DFT results

At the LDA level, Al2 B3 Ga2 P7 (Imm2) (remark: doubtful: it includes the strain energy of another functional's geometry) shows an E_form of -0.31 eV per atom.
At the PET-OMat-S+D3(BJ) (machine-learned potential) level, InGa5BSb7 (R3m) (remark: without LO-TO splitting) shows a top zone-centre optical mode of 525 cm⁻¹.
At the vdW-DF2 level, beta-TaNO (P21/c) (-1% biaxial strain in the (001) plane) shows a volume of 11.3 Å³/atom. As measured, unstrained TaNO (P21/c) has a volume of 10.76 Å³/atom (diffraction).
According to HSE06+D3, Br1 Ga1 I2 (P-1) (2 GPa) has a calculated band-gap energy of 2.77 eV.
According to PET-OMAD-S+D3(BJ) (machine-learned potential), HfOsIrAl (F-43m) has an E_form of -0.79 eV per atom.
According to r²SCAN, As2 Cs1 Cu3 K2 (R-3m) (2 GPa) (remark: doubtful) has a direction-averaged optical dielectric constant of 7.501 and a long-wavelength refractive index n∞ averaged over polarisation directions of 2.739.
At the GGA-PBEsol level, Cl2 I1 K1 (P6_3/mmc) (remark: without LO-TO splitting) shows a top zone-centre optical mode of 285 cm⁻¹.
At the GGA-PBEsol level, CdAlGeN3 (P21) shows a mh* (harmonic average over directions) of 1.092 m0, a modulus of rigidity (Hill average) of 87.51 GPa, an E_VRH of 224.9 GPa, a highest phonon frequency at q = 0 for the cell used in the calculation of 799.0 cm⁻¹, an isotropic Poisson ratio (VRH) of 0.285 and a longitudinal sound speed in the polycrystalline material of 7.080 km/s.
According to PET-OMAD-S (machine-learned potential), Sn3Ge11 (R3m) has a modulus of rigidity (Hill average) of 29.38 GPa, an E_VRH of 74.98 GPa, an elastic stiffness coefficient c11 of 98.55 GPa, an elastic stiffness coefficient c12 of 35.09 GPa, an elastic stiffness coefficient c13 of 31.68 GPa and an elastic stiffness coefficient c33 of 108.3 GPa.
At the HSE06+D3(BJ) level, Bi1 Br4 Lu3 O4 (I4mm) shows a mh* (harmonic average over directions) of 1.026 m0, a modulus of rigidity (Hill average) of 31.63 GPa, an E_VRH of 77.17 GPa, a highest phonon frequency at q = 0 for the cell used in the calculation of 632.8 cm⁻¹, a mixing energy relative to LuOBr and BiOBr in the P4/nmm structure of 9.524 meV atom⁻¹ and an isotropic Poisson ratio (VRH) of 0.220.
At the HSE level, Au1 Ca1 Ga1 In1 (C2/m) (1.5 GPa) shows a volume of 21.3 Å³/atom.
According to r²SCAN, Cd1 Mg1 O2 (R3m) has a ρ_calc of 4.997 g cm⁻³, a mean nearest-neighbour distance of 2.022 Å, an a-axis length of 3.373 Å, a cell parameter along the c axis of 17.07 Å and a mean bond length between the O site and its 4 nearest neighbours of 2.095 Å.
According to TASK, Mo2 S2 Se4 W1 (Cm) (remark: doubtful) has an effective mass of electrons of 0.74 m0.
According to LDA, Cu2 Sn1 Te3 (Imm2) has a volume of 27.9 Å³/atom.
At the revTPSS level, In4Sb3Bi (P-43m) shows a volume of 35.9 Å³/atom.
According to HSE, Al1 Cd4 In1 Pt2 (P-6m2) (in the Mg4Pt2InAl lattice) has an electronic DOS in a window of about ±0.2 eV centered on the Fermi energy of 0.195 states/eV per atom.
According to HSE, MgCdSSe (P4/mmm) has a bulk modulus of 74 GPa.
According to optB88-vdW, Hg1 Te3 Zn2 (Imm2) (remark: doubtful: the gap is so narrow that the bands may be inverted) has a mh* (harmonic average over directions) of 0.057 m0.
At the r²SCAN level, Sn4Se3S (Cm) (remark: without LO-TO splitting) shows a top zone-centre optical mode of 274 cm⁻¹.
At the GGA-PBEsol level, Mg3 N6 Ti2 Zr1 (C2/m) shows a mh* (harmonic average over directions) of 0.424 m0, a modulus of rigidity (Hill average) of 148.6 GPa, an E_VRH of 358.1 GPa, a highest phonon frequency at q = 0 for the cell used in the calculation of 682.9 cm⁻¹, a mixing energy relative to MgTiN2 and MgZrN2 in the R-3m structure of 22.20 meV atom⁻¹ and an isotropic Poisson ratio (VRH) of 0.205.
At the MN15-L level, Al1 Ga1 N1 Sb1 (R3m) shows an electronic DOS in a window of about ±0.2 eV centered on the Fermi energy of 0.196 states/eV per atom.
According to GGA-PBEsol, Al1 In1 N1 Sb1 (R3m) has a volume of 19.4 Å³/atom.
According to MACE-MPA-0 (machine-learned potential), Fe3 Si1 (Fm-3m) (uniaxially strained by -2.4% along [110]) (remark: without LO-TO splitting) has a top zone-centre optical mode of 312 cm⁻¹.
At the MS2 level, Au1 Pt7 (Fm-3m) shows an electronic DOS in a window of about ±0.2 eV centered on the Fermi energy of 1.430 states/eV per atom.
At the r²SCAN level, Ni1 Rh1 Si4 (R-3m) shows an elastic stiffness coefficient c33 of 273.5 GPa, an elastic stiffness coefficient c44 of 49.70 GPa, an isotropic Poisson ratio (VRH) of 0.368, a longitudinal sound speed in the polycrystalline material of 6.621 km/s, a vt (polycrystal) of 3.028 km/s and a Debye temperature from elastic constants of 421.8 K.
According to rev-vdW-DF2, Hf4GaSnN2 (P-6m2) (remark: doubtful: it includes the strain energy of another functional's geometry) has an E_form of -1.23 eV per atom.
According to GGA-PBEsol, Hf3 Mo2 Pd1 (P4/mmm) has a lowest Γ-point phonon frequency excluding acoustic modes (imaginary reported as negative) of 64.03 cm⁻¹, a ρph(300 K) in the ab plane of 21.52 μΩ·cm, a phonon-limited electrical resistivity ρc at 300 K of 35.06 μΩ·cm, an electron-phonon interaction constant lambda of 0.580 and an electron mean free path at 300 K of 4.325 nm.
At the HSE level, Ca2Pd2In (Immm) (on the lattice of Ca2Pd2Ag) shows a calculated band-gap energy of 0.00 eV.
According to mBEEF, C1 Co2 Fe1 Ga1 (P4/mmm) has a calculated band-gap energy of 0.00 eV.
At the AM05 level, Cu1 Ni2 Y2 (Immm) shows an electronic DOS in a window of about ±0.2 eV centered on the Fermi energy of 0.603 states/eV per atom.
At the PET-OMat-S (machine-learned potential) level, Au5 Co1 (Cmmm) (remark: not the ground state; doubtful: it relaxed to a cell whose proportions differ from the given one's by over 8%) shows an E_form of 0.12 eV per atom.
According to rVV10, O2 Se1 (Pmc2_1) (uniaxially strained by +1% along [010]) (remark: doubtful: it relaxed to a cell whose proportions differ from the given one's by over 8%) has a lowest Γ-point phonon frequency excluding acoustic modes (imaginary reported as negative) of 28.83 cm⁻¹.